First-principles data

Q: What does DFT (r2SCAN) give for rhombohedral Zn₂Hg₂S₃Te [R3m, no. 160]?
A: The mean atomic volume is 25.0 A^3/atom.

Q: What does DFT-PBEsol give for monoclinic Pb₂STe [C2/m, no. 12] (remark: doubtful: it relaxed to a cell whose proportions differ from the given one's by over 8%)?
A: The mean atomic volume is 29.3 A^3/atom.

Q: What does DFT-PBEsol give for orthorhombic LuNiIn₂ [Cmcm, no. 63] ((001) in-plane biaxial strain of +1.2%)?
A: The mean atomic volume is 19.6 A^3/atom.

Q: What does DFT (r2SCAN) give for rhombohedral PtCoNi₂Si₈ [R-3m, no. 166] (under 6 GPa)?
A: The mean atomic volume is 13.1 A^3/atom.

Q: What does PET-OMat-S (machine-learned potential) give for tetragonal Mn₃N₂ [I4/mmm, no. 139] (+3% strain applied along the [001] axis) (remark: not the ground state)?
A: The mean atomic volume is 9.9 A^3/atom.

Q: What does optPBE-vdW give for tetragonal LiNbIrAl [P4/nmm, no. 129]?
A: The mean atomic volume is 15.4 A^3/atom.

Task: estimate the DFT (r2SCAN) result for SrBi2O6 [P-31m] (+1% uniaxial strain along [11-20]).
Answer: mean atomic volume 16.1 A^3/atom
Measurements on unstrained SrBi2O6 (P-31m) find a volume of 15.77 Å³/atom (diffraction).

Task: estimate the hybrid DFT (HSE06) result for triclinic Ba₈Cu₃Pd₃Zn₂ [P1, no. 1].
Answer: mean atomic volume 34.4 A^3/atom

Q: What does DFT (r2SCAN) give for hexagonal Hf₆RhPb₂ [P-62m, no. 189]?
A: The mean atomic volume is 21.5 A^3/atom.

Task: estimate the DFT-PBEsol result for orthorhombic FePdNi [Amm2, no. 38].
Answer: mean atomic volume 12.3 A^3/atom

Task: estimate the MACE-MPA-0 (machine-learned potential) result for cubic SrSnS₃ [Pm-3m, no. 221].
Answer: mean atomic volume 25.2 A^3/atom

Q: What does MEAM (force field) give for 15R-SiC (-0.8% strain applied along the [1-100] axis)?
A: The mean atomic volume is 10.3 A^3/atom.
As measured, unstrained SiC (P3m1) has a volume of 10.35 Å³/atom (diffraction).